Calculations on LiTlO2 in R-3m, rhombohedral with DFT-r2SCAN yield an average volume per atom of 11.9 Å³/atom. Calculations on MgCuAu2 in Fm-3m, cubic with DFT-r2SCAN yield an average volume per atom of 15.8 Å³/atom. With DFT-r2SCAN, we obtain for Li2IrTlH6 in R3m an average volume per atom of 10.6 Å³/atom. With r²SCAN+rVV10, we obtain for TlGeI2Cl in Pc, monoclinic an average volume per atom of 36.1 Å³/atom. Calculations on PrLuO3 perovskite with DFT-r2SCAN yield an average volume per atom of 14.4 Å³/atom. With r²SCAN+rVV10, we obtain for NaMgSb in Pnma, orthorhombic an average volume per atom of 26.0 Å³/atom. Measurements on NaMgSb (P4/nmm) find a volume of 27.57 Å³/atom (diffraction). With r²SCAN+rVV10, we obtain for GeO2 in I4/mcm an average volume per atom of 13.3 Å³/atom. In experiments on GeO2 (P42/mnm), the volume is 9.21 Å³/atom (diffraction). Calculations on Y2AlSi2 in Immm, orthorhombic with DFT-r2SCAN yield an average volume per atom of 20.4 Å³/atom. Measurements on it find a volume of 20.17 Å³/atom (diffraction). With DFT-r2SCAN, we obtain for ThCoC in P4_2/mmc, tetragonal an average volume per atom of 16.6 Å³/atom. With DFT-r2SCAN, we obtain for PbLaAuF8 in I-4, tetragonal an average volume per atom of 21.2 Å³/atom. With DFT-r2SCAN, we obtain for BiPaO4 in R-3m an average volume per atom of 13.8 Å³/atom. Calculations on TlAuCl4 in P-1 with r²SCAN+rVV10 yield an average volume per atom of 27.2 Å³/atom. In experiments on TlAuCl4 (C2/c), the volume is 28.26 Å³/atom (diffraction). Calculations on MoMn2B in Cmcm, orthorhombic with DFT-r2SCAN yield an average volume per atom of 11.1 Å³/atom. With DFT-PBEsol, we obtain for Ta2Ni3P3 in Amm2 an average volume per atom of 13.5 Å³/atom. Calculations on TiGe2TeF6 in P1 with r²SCAN+D4 yield an average volume per atom of 18.7 Å³/atom. With DFT-r2SCAN, we obtain for LiSr2PdH5 in P4mm, tetragonal an average volume per atom of 12.4 Å³/atom. Calculations on Ag2GeO3 in P212121 with DFT-r2SCAN yield an average volume per atom of 14.3 Å³/atom. Calculations on Sr(BH4)2 (strontium tetrahydroborate) in R-3, rhombohedral with DFT-r2SCAN yield an average volume per atom of 10.2 Å³/atom. With r²SCAN+rVV10, we obtain for SCl4 (sulfur(IV) chloride) in Cmmm, orthorhombic an average volume per atom of 22.6 Å³/atom. Calculations on Heusler Pd2HfGa with r²SCAN+rVV10 yield an average volume per atom of 16.0 Å³/atom. Calculations on Ti5Ru4Cu4 in I4/mmm, tetragonal with DFT-r2SCAN yield an average volume per atom of 13.7 Å³/atom. Calculations on PbBi2HgTe4 in R-3m with r²SCAN+rVV10 yield an average volume per atom of 35.0 Å³/atom. Calculations on BaZnV2O7 (barium zinc divanadate) in P2_1/c, monoclinic with r²SCAN+rVV10 yield an average volume per atom of 13.8 Å³/atom. With DFT-r2SCAN, we obtain for DyTl in Pm-3m an average volume per atom of 26.8 Å³/atom. In experiments on it, the volume is 26.22 Å³/atom (diffraction). With DFT-HSE06, we obtain for RbBiO2 in C2/c, monoclinic an average volume per atom of 22.1 Å³/atom. Calculations on Be2Br3F in P-31m, trigonal with DFT-r2SCAN yield an average volume per atom of 24.1 Å³/atom. Calculations on LaH3 (lanthanum(III) hydride) in Fm-3m, cubic with DFT-r2SCAN yield an average volume per atom of 10.9 Å³/atom. With DFT-r2SCAN, we obtain for Tb2MnN3 in Immm, orthorhombic an average volume per atom of 13.0 Å³/atom. With DFT-PBE, we obtain for PtCdIn in R-3m, rhombohedral an average volume per atom of 22.5 Å³/atom. Calculations on NaCu2Se2 in P4_2/m, tetragonal with DFT-r2SCAN yield an average volume per atom of 22.1 Å³/atom. With DFT-r2SCAN, we obtain for CaCoO3 in Imma, orthorhombic an average volume per atom of 10.3 Å³/atom. With DFT-r2SCAN, we obtain for KNa2Nb2O4 in R-3m, rhombohedral an average volume per atom of 13.3 Å³/atom.